First-principles data

At the SevenNet-0 (machine-learned potential) level, the (100) surface of Mo₂AsP (space group Pmn2₁) (8.2 Å thick film) shows a surface formation energy of 1.29 J/m².

At the LDA level, the (100) surface of CoNiCu (space group C2/m) (12.2 Å film) (remark: doubtful: it includes the strain energy of another functional's geometry) shows a surface formation energy of 2.85 J/m².

At the PBE+D3(BJ) level, a sheet of skippenite (Bi2Se2Te) (space group R-3m) (2 layers) shows an electron affinity (EA) of 4.77 eV.

At the r2SCAN level, IrTiZr₂Hf₄Si₈ (space group Pm) shows an average distance between Ti and its 7 nearest neighbours of 2.685 Å and an average distance between Zr and its 7 nearest neighbours of 2.731 Å.

In the lab, bulk Si (4-layer polytype, P63/mmc) shows a band gap of 1.2 eV (optical transmission). According to HSE06@PBE, the (0001) surface of 2H-silicon (d_slab = 12.6 Å, hydrogen termination) has a theoretical E_g of 1.33 eV.

At the PBEsol level, Fe substituting for Co in rutile cobalt(II) fluoride (-1.6% biaxial strain in the (001) plane, 1/8 doping) shows an a-axis lattice constant of 4.542 Å, a unit cell dimension c of 3.250 Å, an average distance from the dopant site to its 6 nearest neighbors of 2.015 Å and a relative change in mean atomic volume of 0.412 %.

According to r2SCAN, the (100) surface of CoRh (space group Pmmn) (7.8 Å thick film) has a theoretical E_g of 0.00 eV.

According to PBEsol, a neutral Te self-interstitial in LiInTe₂ (lithium indium telluride) (space group P3m1) (36 atoms per supercell) has a max. displacement of host atoms of 2.243 Å.

According to PBE+D3(BJ), a neutral Se-on-Ta antisite in TaMoSe4 (space group P-6m2) (24-atom cell, from the pure elements) has a formation enthalpy of 3.67 eV.

According to PET-OMat-S (machine-learned potential), the (100) surface of CrTaO₄ (chromium tantalate) (space group Cmmm) (6.5 Å thick film) has a surface formation energy of 1.58 J/m².

At the rev-vdW-DF2 level, the (110) surface of TiHfC₂ (space group P4/mmm) (11.2 Å thick film) shows an electron work function of 4.49 eV.

At the MACE-MPA-0 (machine-learned potential) level, Sn₂NbTiBa₄O₁₂ (space group I4/mmm) shows a bulk elastic modulus of 129 GPa.

According to r2SCAN+D3(BJ), a neutral In monovacancy (site 1 of 4) in In₂TeSe (space group Pmn2₁) (32-atom supercell, referenced to the pure elements) (remark: doubtful) has a formation enthalpy of 2.22 eV.

According to PBEsol, Bi2O2Se (space group Fmmm) has an a-axis lattice constant of 5.474 Å, a b of 5.481 Å, a unit cell dimension c of 12.16 Å, a theoretical density of 9.632 g/cc, a mean nearest-neighbor separation of 2.503 Å and an average distance between Bi and its 4 nearest neighbours of 2.313 Å.

According to PBEsol0, GaCu₂ScO₄ (space group P3̄m1) has a theoretical largest E_g near the Fermi energy of 3.117 eV and a theoretical gap between the highest occupied and lowest unoccupied levels of 3.117 eV.

At the HSE06@PBE level, Al3PSb2 (space group Imm2) shows a theoretical smallest direct gap of 1.500 eV.

According to PBEsol, the (010) surface of SnSi2CGe2 (space group Imm2) (5.8 Å film) has a surface formation energy of 1.03 J/m².

According to PET-MAD-S 1.6 (machine-learned potential), In6Ga4P6SbAs3 (space group Pm) has a bulk elastic modulus of 62 GPa.

At the PBE level, Na4MgTe2BrCl (space group I4mm) shows an average electron effective mass of 0.32 m0.

At the r2SCAN level, the (110) surface of Pb2MgSeTe2 (space group I4mm) (6.3 Å film) shows a valence band maximum below the vacuum level of 4.71 eV.

At the LDA level, a sheet of Bi2Sb2Te5Se (space group Cm) (1 layer) (remark: doubtful) shows an electron affinity (EA) of 4.70 eV.

Experiment gives Zn2MgO3 (alloy, P63mc) a band gap of 3.99 eV (film, optical transmission). At the r2SCAN level, Zn₂MgO₃ (space group Imm2) shows a theoretical E_g of 1.98 eV.

At the PBEsol level, neutral Cd on the Se site in zinc-blende cadmium selenide (32 atoms per supercell) shows an average outward movement of the atoms coordinating the defect site of 0.174 Å and a max. displacement of host atoms of 0.174 Å.

According to PBE, the (001) surface of NbTa₂Ge₆ (space group C222) (13.6 Å thick film) has an electron work function of 4.38 eV.